[PBEsol] titanium vanadium silicide (TiVSi4) (Amm2), -2.4% biaxial strain in the (010) plane (remark: doubtful): energy relative to the unstrained cell = 12.82 meV/atom
[PBE] strontium zirconium titanium oxide (Sr3ZrTi2O9) (P-3m1): hole mass (harmonic mean over directions) = 1.205 m_e
[PBE] chalcopyrite AgAlSe2, on the lattice of AgGaSe2: electron effective mass = 0.12 electron masses
[PBEsol] MgPd6Au (P4/mmm), +4.5% biaxial strain in the (110) plane: strain normal to the (110) plane = -3.209 %
[rev-vdW-DF2] WIrAl3 intermetallic (I4mm) (remark: doubtful: it includes the strain energy of another functional's geometry): formation energy = -0.3 eV per atom
[r2SCAN] HfSiO4 (R-3m): volume = 9 Å³ per atom; vs experimental value: HfSiO4 (I41/amd): volume = 10.73 Å³/atom (diffraction)
[PBEsol+U] RuVO4 (Cmmm), +0.5% biaxial strain in the (001) plane: density of states within about 0.2 eV of the Fermi level = 0.550 states/eV per atom, energy relative to the unstrained cell = 0.425 meV/atom, mean in-plane stress, positive in tension = 2.127 GPa
[PBEsol] FePd3Cu3Al (P-4m2), +0.8% biaxial strain in the (001) plane: strain normal to the (001) plane = -0.992 %
[PBE] sodium titanium chloride (Na2TiCl6) (Fm-3m) (remark: doubtful): hole mass (harmonic mean over directions) = 1.297 m_e
[MEAM (force field)] rock-salt NbC (Fm-3m), -2.4% biaxial strain in the (001) plane, other dimensions held: energy relative to the unstrained cell = 36.47 meV/atom, mean in-plane stress, positive in tension = -21.96 GPa
[PBE] TaNiGa2 intermetallic (I4/mmm): formation energy = 0.0 eV per atom
[r2SCAN] niobium silicide (NbSi) (Cmmm): density of states within about 0.2 eV of the Fermi level = 0.477 states/eV per atom, mean Fermi velocity = 7.919 10⁵ m/s, shear modulus (Hill average) = 85.11 GPa, Young's modulus (Hill average) = 219.2 GPa, Poisson's ratio (Hill average) = 0.288, longitudinal speed of sound in a polycrystal = 6.679 km/s
[SevenNet-l3i5 (machine-learned potential)] C (Fd-3m) (remark: without LO-TO splitting): highest zone-center phonon = 1183 cm⁻¹; vs experimental value: highest zone-centre phonon = 1333 cm⁻¹ (diamond, single crystal, confocal micro-Raman)
[PET-OMat-S (machine-learned potential)] Ti2Ru4AgAl3 intermetallic (P4mm): elastic constant C44 = 79.41 GPa
[LDA] 1T-NbSe2: density of states within about 0.2 eV of the Fermi level = 0.554 states/eV per atom, mean Fermi velocity = 5.091 10⁵ m/s
[CHGNet 0.3.0+D3(BJ) (machine-learned potential)] tungsten sulfide (WS2) (P6_3/mmc), -1% biaxial strain in the (0001) plane: energy relative to the unstrained cell = 3.119 meV/atom, mean in-plane stress, positive in tension = -2.591 GPa
[PBE+D3] lead indium telluride (PbIn4Te7) (P-3m1): density of states within about 0.4 eV of the Fermi level = 0.333 states/eV per atom
[PBEsol] indium aluminum nitride (InAl2N3) (Cmc2_1), +2% biaxial strain in the (001) plane: calculated band gap = 2.0 eV
[PBE] Pb4GeCSn2 (Pm): density of states within about 0.2 eV of the Fermi level = 0.393 states/eV per atom
[r2SCAN] hafnium tin sulfide (HfSnS4) (I2_12_12_1): electron effective mass = 0.34 electron masses
[PBE] Li2PbNP (P4/mmm): density of states within about 0.2 eV of the Fermi level = 0.522 states/eV per atom, shear modulus (Hill average) = 34.70 GPa, Young's modulus (Hill average) = 88.22 GPa, elastic constant C11 = 125.7 GPa, elastic constant C12 = 40.79 GPa, elastic constant C13 = 28.49 GPa
[GFN1-xTB (tight binding)] GeSi2N4 (P2_1/m), -0.8% biaxial strain in the (001) plane: energy relative to the unstrained cell = 1.447 meV/atom, mean in-plane stress, positive in tension = -2.466 GPa
[PBE] HfZr2WC4 (Cm), +0.5% uniaxial strain along [001]: density of states within about 0.2 eV of the Fermi level = 0.293 states/eV per atom
[rev-vdW-DF2] MnSiF6 (P4/mmm), on the lattice of MgSiF6: density of states within about 0.2 eV of the Fermi level = 0.100 states/eV per atom, spin polarisation near the Fermi level = 29.64 %, largest spin moment on one atom = 4.213 μB